| Compound | Space group | Case | lab value | Functional | Remark | Result |
|---|---|---|---|---|---|---|
| L10 NiFe | P4/mmm | +2% biaxial strain in the (001) plane, other dimensions held | unstrained NiFe (alloy, Fm-3m): ordered moment 2.6 μB (for Fe, neutron diffuse scattering) | r2SCAN meta-GGA | - | electronic DOS in a window of about ±0.2 eV centered on the Fermi energy 0.630 states/eV per atom; avg. Fermi velocity vF 4.824 10⁵ m/s; spin polarisation of the electronic states near the Fermi level -53.48 %; largest on-site spin moment 2.926 Bohr magnetons |
| MgMnTe2 | P-4m2 | +1.2% uniaxial strain along [001] | - | MACE-MPA-0+D3(BJ) (machine-learned potential) | - | cell volume per atom 32 Å³/atom |
| Te3MoO12 | P4/m | - | - | DFT (PBEsol) | doubtful | mh* (harmonic average over directions) 1.589 m0 |
| Sr2Pd2In | C2/c | - | - | DFT (PBE) | - | electronic DOS in a window of about ±0.2 eV centered on the Fermi energy 0.431 states/eV per atom |
| In6Al2N7P | Cm | - | - | DFT (PBE) | - | lattice constant a 24.11 Å; b lattice parameter 3.518 Å; lattice parameter c 6.131 Å; volumetric mass density 5.757 g/cm^3; average nearest-neighbor distance 2.096 Å; angle between the a and c axes of the conventional cell 104.7 ° |
| CoAl7 | Pmmm | - | - | DFT (PBE) | - | cell volume per atom 15 Å³/atom |
| Cs2SnBr3I3 | Fmm2 | -2.4% biaxial strain in the (100) plane | - | PET-MAD-S 1.6+D3(BJ) (machine-learned potential) | - | cell volume per atom 38 Å³/atom |
| PbNi3SnS2 | R-3m | - | - | SevenNet-l3i5 (machine-learned potential) | - | G_Hill 19.92 GPa; Hill-averaged Young's modulus 53.69 GPa; elastic constant C11 99.05 GPa; elastic constant C12 55.38 GPa; elastic constant C13 49.80 GPa; elastic constant C33 55.97 GPa |
| Ga2Al2P3As | Amm2 | +3.6% shear strain between [001] and [010] | - | SevenNet-l3i5+D3(BJ) (machine-learned potential) | - | strain energy Es 4.420 meV atom⁻¹; shearing stress (τ) 1.899 GPa |
| Ga2AlSb3 | Cc | - | - | DFT (PBE) | - | E_f -0.2 eV per atom |
| AsPN2F4 | Cm | - | - | PET-MAD-S 1.6+D3(BJ) (machine-learned potential) | - | minimum optical phonon frequency ω_min at the Γ point (imaginary modes negative) 54.42 cm^-1 |
| Ga3AlO6 | Cm | -2% uniaxial strain along [010] | - | DFT (PBEsol) | - | lattice constant a 12.33 Å; b lattice parameter 2.964 Å; lattice parameter c 5.765 Å; volumetric mass density 5.381 g/cm^3; average nearest-neighbor distance 1.833 Å; shortest bond length from Al to its first coordination sphere 1.777 Å |